Simulation summary

PBEsol predicts that YSc2AlN4 (P2/m, monoclinic) has a bulk modulus of 201 GPa.
r²SCAN gives Pb5C3Ge2 (P3m1, trigonal) a density of states within about 0.2 eV of the Fermi level of 0.207 states/eV per atom.
PBE gives L12 TiPd3 (Pm-3m) (on the lattice of TiZn3) a shear modulus (Hill average) of 89.18 GPa, a Young's modulus (Hill average) of 229.6 GPa, an elastic constant C11 of 266.3 GPa, an elastic constant C12 of 136.8 GPa, an elastic constant C44 of 110.5 GPa and a Drude plasma energy (mean over directions) of 2.566 eV.
WC gives Fe4N (Pm-3m) (spins ferromagnetic) a density of states within about 0.2 eV of the Fermi level of 1.196 states/eV per atom, a spin polarisation near the Fermi level of -35.45 % and a largest spin moment on one atom of 2.832 μB. Experimentally, Fe4N (Pm-3m) has an ordered moment of 3 μB (for Fe, corner site).
PBEsol predicts that Ga3AlP3As (R3m, rhombohedral) (biaxial ε_∥ = +1%, (0001) plane) has an energy relative to the unstrained cell of 2.193 meV/atom and a mean in-plane stress, positive in tension of 1.778 GPa.
PBEsol gives TiMo3N4 (P2/m, monoclinic) (biaxial ε_∥ = -1.6%, (100) plane) a volume of 9.5 Å³ per atom.
BLYP predicts that FeNi (P4/mmm) (on the lattice of FePt) has a density of states within about 0.2 eV of the Fermi level of 0.868 states/eV per atom, a spin polarisation near the Fermi level of -58.14 % and a largest spin moment on one atom of 2.900 μB. Experiment gives unstrained FeNi (alloy, Fm-3m) an ordered moment of 2.6 μB (for Fe, neutron diffuse scattering).
PBE predicts that Pb3CdS4 (R-3m, rhombohedral) (biaxial ε_∥ = +3%, (0001) plane) has a lattice constant a of 4.283 Å, a lattice constant c of 39.47 Å, a density of 6.849 g/cm³, a mean distance to the nearest neighbour of 2.948 Å, a shortest distance from Pb to its first shell of neighbours of 3.008 Å and a longest distance from Pb to its first shell of neighbours of 3.021 Å.
MACE-MPA-0 (machine-learned potential) predicts that SnHfSi2O8 (Imm2, orthorhombic) (remark: without LO-TO splitting) has a top optical phonon of 872 cm⁻¹.
PBEsol gives LiI (Fm-3m) (-3% biaxial strain in the (001) plane, other dimensions held) (remark: without LO-TO splitting) a top optical phonon of 217 cm⁻¹. When LiI (Fm-3m) is measured, the highest zone-centre phonon is 144 cm⁻¹ (film, far-infrared transmission).
PET-OMAD-S (machine-learned potential) predicts that Y2ScNbO7 (Cm, monoclinic) (biaxial ε_∥ = -2.4%, (010) plane) has a volume of 15.3 Å³ per atom.
rev-vdW-DF2 predicts that SnMoTe4 (P2/m, monoclinic) has an energy of formation of -0.08 eV per atom.
PBEsol predicts that CsNbF6 (R-3, rhombohedral) (-1.5% strain along [0001], no Poisson relaxation) has a lowest optical phonon at the zone centre (negative if imaginary) of 44.56 cm⁻¹, a mean electronic relative permittivity of 2.253, a long-wavelength refractive index (mean over directions) of 1.501 and a birefringence (extraordinary less ordinary index) of 0.027.
PBE gives Cd5S4Se (I4/mmm) a volume of 21.5 Å³ per atom.
PBE predicts that Sn5Ge3C2 (Cm) has a theoretical band gap of 0.00 eV.
PBEsol predicts that lacunar spinel Mo4AlS8 (F-43m, cubic) (biaxial ε_∥ = +0.75%, (001) plane) has a largest spin moment on one atom of 0.106 μB, an energy relative to the unstrained cell of 0.854 meV/atom and a mean in-plane stress, positive in tension of 1.190 GPa.
PBE predicts that In6AlBN2P6 (Imm2, orthorhombic) ([010] axis strained uniaxially by +0.75%) has a volume of 20.9 Å³ per atom.
PBE+U gives SrCaTi2O6 (P4/mmm, tetragonal) a theoretical smallest direct gap of 2.666 eV.
GW (G0W0@PBE) gives CdZnGe2O6 (R3) (on the lattice of CdZnSn2O6) a theoretical smallest direct gap of 2.097 eV.
r²SCAN predicts that Ni4SiGe3 (Pm, monoclinic) (biaxial ε_∥ = +1%, (001) plane) has a lattice constant a of 5.336 Å, a lattice constant b of 3.434 Å, a lattice constant c of 5.704 Å, a density of 7.638 g/cm³, a mean distance to the nearest neighbour of 2.315 Å and a shortest distance from Ni to its first shell of neighbours of 2.263 Å.
PBE predicts that ZnGeO3 (C2/c, monoclinic) (+3.6% strain along [001], no Poisson relaxation) has a mean distance to the nearest neighbour of 1.836 Å, a shortest distance from O to its first shell of neighbours of 1.781 Å and a longest distance from O to its first shell of neighbours of 2.110 Å.
PBEsol predicts that Cu2NiSn (Amm2, orthorhombic) has an energy of formation of -0.10 eV per atom. As measured, Cu2NiSn (alloy, Fm-3m) has a formation enthalpy of -56.39 kJ/mol (298 K, tin solution drop calorimetry).
revPBE predicts that PdNi (Pmmn, orthorhombic) (magnetic moments reversed on every other (110) plane) has a largest spin moment on one atom of 0.594 μB.
SevenNet-0 (machine-learned potential) predicts that SnTi3Se8 (P-4) has a volume of 29.6 Å³ per atom.